Computed values

TiRuIrAl (F-43m) / PBEsol+DMFT / maximum dynamically screened moment of a d shell in the paramagnetic state: 0.020 μ_B / largest instantaneous d-shell magnetic moment: 1.504 μ_B
Pt2AgAu5 (I4/mmm) / r2SCAN+rVV10 / near-Fermi-level density of states (DOS, window half-width ≈ 0.2 eV): 0.391 states/eV per atom
Cd5Se3Te2 (R3m), uniaxial strain ∥ [0001]: -1.5% / DFT-PBEsol / softest optical mode frequency at q = 0 (negative if unstable): 20.46 cm^-1
TiMo2V (F-43m) / DFT-HSE06 / theoretical bandgap: 0.00 eV
HfFeNiSi2 (I-4m2) / MS-B86bl / near-Fermi-level density of states (DOS, window half-width ≈ 0.2 eV): 0.456 states/eV per atom
Mn2FeZn (F-43m) / PET-OMat-S (machine-learned potential) / isotropic shear modulus μ (Hill approximation): 49.81 GPa / VRH-averaged elastic modulus E: 128.9 GPa / elastic modulus C11: 119.0 GPa / elastic modulus C12: 97.11 GPa / elastic modulus C44: 118.7 GPa / Poisson's ratio from the Hill-averaged bulk and shear moduli: 0.294
BaAl (Cmcm) / MS1 (remark: doubtful: it relaxed to a cell whose proportions differ from the given one's by over 8%) / volume: 38.7 Å³/atom
Mg3Zn2O5 (R-3m), -1.6% biaxial strain parallel to (0001) / DFT-PBEsol / theoretical bandgap: 2.92 eV
TiTa2W3N6 (P3m1) / r2SCAN+D3(BJ) / near-Fermi-level density of states (DOS, window half-width ≈ 0.4 eV): 0.352 states/eV per atom
Sc2NbVO7 (Cm) / PET-OMat-S (machine-learned potential) (remark: doubtful: the cell and its end members may not have kept one structure) / ΔH_mix relative to Sc2V2O7 (C2/m) and Sc2Nb2O7 (C2/m): -85.30 meV atom⁻¹
cubic KTO, uniaxial strain ∥ [001]: -2.4% / DFT-r2SCAN / relative permittivity εr (electronic contribution, averaged over directions): 4.886 / long-wavelength index of refraction (isotropic average): 2.211 / optical anisotropy Δn (ne − no): -0.014 [experiment: unstrained KTaO3 (Pm-3m): electronic permittivity 4.3 (single crystal, infrared reflectivity); unstrained KTaO3 (cubic perovskite, Pm-3m): refractive index 2.24 (single crystal, paraelectric phase)]
MgCdCu2O4 (R3m) / DFT-r2SCAN / net spin moment: 0.25 Bohr magnetons per atom
MgHg2Cl6 (C2/m) / RS-DDH / theoretical smallest direct gap: 4.691 eV
cadmium oxide (I4/m) / MS-B86bl / theoretical bandgap: 0.50 eV [experiment: CdO (Fm-3m): band gap 0.84 eV (100 K, thermoreflectance)]
Bi2GeS (I-42d), on the lattice of Tl2GeS / HISS / theoretical bandgap: 0.00 eV
Hf4CN (Cmmm) / MS1 / near-Fermi-level density of states (DOS, window half-width ≈ 0.2 eV): 0.468 states/eV per atom
Mg3Hf2ZrIr3In3 (Imm2) / MACE-MPA-0+D3(BJ) (machine-learned potential) / vt (polycrystal): 2.300 km s⁻¹ / Debye characteristic temperature from elastic data: 296.3 K
Ir2ZnGa (Fm-3m) / DFT-HSE06 / near-Fermi-level density of states (DOS, window half-width ≈ 0.2 eV): 0.182 states/eV per atom / average Fermi velocity: 12.69 10⁵ m/s
SrAg2In (F-43m) / DFT-PBEsol / near-Fermi-level density of states (DOS, window half-width ≈ 0.2 eV): 0.608 states/eV per atom / elastic modulus C11: 50.45 GPa / elastic modulus C12: 51.93 GPa / elastic modulus C44: -10.73 GPa / polarization-averaged intraband plasma energy: 5.387 eV / ⟨ρλ⟩ (orientational average): 11.84 10⁻¹⁶ Ω m²
CaGa2S2Te2 (C2) / PET-OMAD-S+D3(BJ) (machine-learned potential) / volume: 26.4 Å³/atom
Li2ZnSnSTe3 (Cm) / DFT-r2SCAN / theoretical bandgap: 0.75 eV
BaSr3O4 (Pm-3m) / DFT-HSE06 / theoretical bandgap: 3.93 eV
B5As2P3 (R3m) / DFT-r2SCAN (remark: without LO-TO splitting) / highest phonon wavenumber at q = 0 (without LO–TO splitting): 804 cm^-1
LaNbO4 (P4/nbm) / DFT-HSE06 (remark: without LO-TO splitting) / highest phonon wavenumber at q = 0 (without LO–TO splitting): 810 cm^-1 [experiment: LaNbO4 (C2/c): highest zone-centre phonon 803 cm⁻¹ (at room temperature, by Raman spectroscopy, on a polycrystal)]
MgCdHg2Se4 (I-42m), uniaxial strain ∥ [100]: +0.8% / DFT-HSE06 / theoretical smallest direct gap: 1.068 eV / E(ε) − E(0): 0.156 meV atom⁻¹ / uniaxial normal stress (compression negative): 0.219 GPa
B2 NiMn (Pm-3m), uniaxial strain ∥ [110]: -0.8% / DFT-r2SCAN / net spin moment: 2.41 Bohr magnetons per atom
tungsten dioxide (Fm-3m), (001) in-plane biaxial strain of +1%, no out-of-plane cell relaxation / PET-MAD-S 1.6 (machine-learned potential) / E(ε) − E(0): 4.251 meV atom⁻¹ / mean in-plane stress (negative in compression): 6.918 GPa
Pb5SnS5Se (P3m1), +2.4% biaxial strain parallel to (0001) / DFT (LDA) / volume: 26.1 Å³/atom
TiMn2O6 (P-31m) / DFT-r2SCAN (remark: not the ground state) / conduction-band effective mass: 0.89 m_e
Mg2GeSi (Amm2) / r2SCAN-L / formation energy per atom: -0.01 eV atom⁻¹
LaNi3Cu2 (P6/mmm), +2.4% biaxial strain parallel to (0001) / DFT-r2SCAN / softest optical mode frequency at q = 0 (negative if unstable): 53.21 cm^-1
YVS4 (P-1), external pressure of 2 GPa / HSE06+D3 / theoretical smallest direct gap: 2.358 eV